Calculated properties

With PET-OMat-S (machine-learned potential), we obtain for In2S (space group Cmcm) a lowest q = 0 optical phonon frequency ν_opt (minus sign if imaginary) of 26.07 cm-1.
With DFT (r2SCAN), we obtain for BeMgSn2P4 (space group I-42m, no. 121) (using the BeMgSn2As4 cell parameters) a lowest q = 0 optical phonon frequency ν_opt (minus sign if imaginary) of 95.02 cm-1.
With DFT (PBEsol), we obtain for ScAuPb (space group F-43m, no. 216) a lowest q = 0 optical phonon frequency ν_opt (minus sign if imaginary) of 129.3 cm-1.
Calculations on Sc2CdGa (space group Fm-3m, no. 225) (using the Sc2ZnGa cell parameters) with MACE-MPA-0 (machine-learned potential) yield a lowest q = 0 optical phonon frequency ν_opt (minus sign if imaginary) of 122.9 cm-1.
With DFT (PBEsol), we obtain for CaMg2Bi2 (space group P-3m1, no. 164) ((0001)-plane biaxial strain: -0.75%) a lowest q = 0 optical phonon frequency ν_opt (minus sign if imaginary) of 56.59 cm-1, an average lattice thermal conductivity at 300 K of 4.169 W/(m K), a phonon thermal conductivity perpendicular to the c-axis at 300 K of 4.025 W/(m K), a lattice thermal conductivity κ_L along c at 300 K of 4.457 W/(m K) and an average lattice thermal conductivity of the isotopically pure crystal at 300 K of 4.187 W/(m K). In experiments on unstrained CaMg2Bi2 (P-3m1), the thermal conductivity is 2.91 W/(m K) (polycrystal, 295 K, less the electrons' part, measured total less Wiedemann-Franz electronic part). In experiments on unstrained CaMg2Bi2 (P-3m1), the thermal conductivity is 2.9 W/(m K) (polycrystal, 302 K, less the electrons' part).
With hybrid DFT (HSE06), we obtain for ZrVNbN3 (space group P3m1, no. 156) (using the ZrTiNbN3 cell parameters) a lowest q = 0 optical phonon frequency ν_opt (minus sign if imaginary) of 91.41 cm-1.
Calculations on Hf2TiSnC4 (space group P3m1, no. 156) with DFT (PBEsol) yield a lowest q = 0 optical phonon frequency ν_opt (minus sign if imaginary) of 66.00 cm-1.
Calculations on Zn5S4Se (space group Imm2, no. 44) with PET-OMat-S (machine-learned potential) yield a lowest q = 0 optical phonon frequency ν_opt (minus sign if imaginary) of 61.26 cm-1, an average lattice thermal conductivity at 300 K of 16.41 W/(m K) and an average lattice thermal conductivity of the isotopically pure crystal at 300 K of 17.27 W/(m K).
With DFT (r2SCAN), we obtain for BaMgAg2V2O8 (space group P-3, no. 147) (uniaxial ε_[1-100] = +2.25%, ε_⊥ = 0) a lowest q = 0 optical phonon frequency ν_opt (minus sign if imaginary) of 42.04 cm-1.
Calculations on KNa2P (space group Pmmn, no. 59) with PET-OMAD-S (machine-learned potential) yield a lowest q = 0 optical phonon frequency ν_opt (minus sign if imaginary) of 56.38 cm-1.
Calculations on CaLa2Al2 (space group Cmmm) with PET-MAD-S 1.6 (machine-learned potential) yield a lowest q = 0 optical phonon frequency ν_opt (minus sign if imaginary) of 80.64 cm-1.
Calculations on K2NaRhI4Br2 (space group C2/m) with DFT (r2SCAN) yield a lowest q = 0 optical phonon frequency ν_opt (minus sign if imaginary) of -30.82 cm-1, an orientationally averaged electronic relative permittivity ε_r,∞ of 3.634 and a directionally averaged long-wavelength refractive index of 1.906.